formula  symmetry  case  functional  remark  result  observed
CdSnO$_{2}$  P4mm, No. 99  lattice parameters set to MgSnO$_{2}$ values  vdW-DF-cx  -  calculated E$_{g}$ (direct) 1.006 eV  -
ZrTiSe2Te2  -  sheet  HSE06 hybrid DFT  doubtful  electron work function 4.9 eV  -
InSc2N3  P-3m1  +1.6% biaxial strain in the (0001) plane, other dimensions held  SevenNet-0 (machine-learned potential)  -  strain energy 7.936 meV atom⁻¹; half-trace of the in-plane stress tensor (compression negative) 6.527 GPa  -
PdNi$_{3}$Sn$_{2}$Si$_{2}$  Pm, No. 6  -  WC  -  atomic volume 15 Å³/atom  -
SbBN$_{2}$  P$\bar{3}$m1, No. 164  -  rev-vdW-DF2  -  harmonic mean of the directional hole effective masses 0.592 m₀  -
Ti$_{4}$S$_{2}$Se$_{3}$Te$_{3}$  P3m1, No. 156  -  PBE+D3(BJ)  -  mass density 5.424 g/cm3; mean nearest-neighbor separation 2.562 Å; a 3.483 Å; c 25.50 Å; mean distance between the titanium site and the 6 closest atoms 2.610 Å  -
Sn$_{3}$Bi$_{2}$  Pn$\bar{3}$m, No. 224  -  DFT (PBE)  doubtful: the k-mesh, or the interpolation on it, may be too coarse  density of electronic states g(E) within roughly 0.2 eV on either side of the Fermi level 0.325 states/eV per atom  -
GaBNAs  P$\bar{6}$m2, No. 187  -  r2SCAN+D4  without LO-TO splitting  highest-frequency Γ mode without LO–TO splitting 939 cm⁻¹  -
SrMgSe$_{2}$  R$\bar{3}$m, No. 166  biaxial ε$_{∥}$ = +1.5%, (0001) plane  HSE06@PBE  -  calculated band gap E$_{g}$ 3.1 eV  -
CaGaAlTe$_{4}$  I222, No. 23  -  DFT (PBE)  -  atomic volume 32 Å³/atom  -
SiPH$_{6}$F  -  nanosheet  PBE+D2  doubtful  electron affinity (EA) 2.3 eV  -
In$_{5}$AlP$_{5}$As  P3m1, No. 156  -  PET-OMAD-S (machine-learned potential)  -  atomic volume 25 Å³/atom  -
In$_{5}$PAs$_{4}$  I$\bar{4}$, No. 82  ε_[100] = -3%, uniaxial  PBE+D3(BJ)  -  strain energy 3.950 meV atom⁻¹; axial stress under uniaxial loading (tensile positive) -1.477 GPa  -
Fe$_{3}$Ni$_{2}$  P4/mmm, No. 123  biaxial ε$_{∥}$ = +1%, (001) plane  DFT (PBEsol)  -  density of electronic states g(E) within roughly 0.2 eV on either side of the Fermi level 0.698 states/eV per atom; degree of spin polarisation around E$_{F}$ -21.17 %; maximum spin magnetic moment on a single atom 2.526 Bohr magnetons; half-trace of the in-plane stress tensor (compression negative) 2.499 GPa  unstrained Fe0.6Ni0.4 (alloy, Fm-3m): ordered moment 2.44 μB (polycrystal, for Fe, 298 K, disordered, neutron scattering)
cotunnite-type calcium fluoride  -  -  DFT (PBEsol)  -  calculated band gap E$_{g}$ 7.7 eV  CaF2 (Fm-3m): band gap 12.0 eV (approximate value)
niobium disulfide (NbS$_{2}$)  -  nanosheet, lattice parameters set to MoS$_{2}$ values  DFT (PBE)  -  mean nearest-neighbor separation 2.456 Å; thickness t measured between outermost atomic centres 3.195 Å; mean distance between the niobium site and the 8 closest atoms 2.641 Å  -
YGaN$_{2}$  P$\bar{4}$m2, No. 115  -  DFT-LDA  -  softest optical mode frequency at q = 0 (negative if unstable) 160.8 cm⁻¹  -
Ni$_{2}$Pd$_{4}$Ge$_{2}$Si  Pm, No. 6  -  PET-OMat-S (machine-learned potential)  -  softest optical mode frequency at q = 0 (negative if unstable) 73.93 cm⁻¹  -
GaAlBi2  P3m1  -  PBE+D3  -  atomic volume 33 Å³/atom  -
Cu3NbO4  P-43m  -  DFT-LDA  doubtful: the gap is so narrow that the bands may be crossed or inverted  calculated band gap E$_{g}$ 0.0 eV  -
alpha-tin monoxide  -  -  DFT-LDA  -  calculated E$_{g}$ (direct) 1.990 eV  smallest direct gap 2.27 eV
SrPSe3  P21/c  +1.5% biaxial strain in the (001) plane  PET-MAD-S 1.6 (machine-learned potential)  -  atomic volume 28 Å³/atom  unstrained SrPSe3 (P21/c): volume 26.68 Å³/atom (diffraction)
GeSi$_{5}$N$_{8}$  I$\bar{4}$, No. 82  biaxial ε$_{∥}$ = -2%, (110) plane  r2SCAN meta-GGA  -  c 6.403 Å; mass density 4.043 g/cm3; mean nearest-neighbor separation 1.727 Å; min. Si–1NN distance 1.705 Å; largest Si–ligand distance in the first coordination shell 1.754 Å; (110) out-of-plane strain 1.083 %  -
TaTiWMo  Pmmn, No. 59  ε_[100] = +1.5%, uniaxial  DFT (PBEsol)  -  density of electronic states g(E) within roughly 0.2 eV on either side of the Fermi level 0.986 states/eV per atom; strain energy 2.358 meV atom⁻¹; axial stress under uniaxial loading (tensile positive) 3.252 GPa  -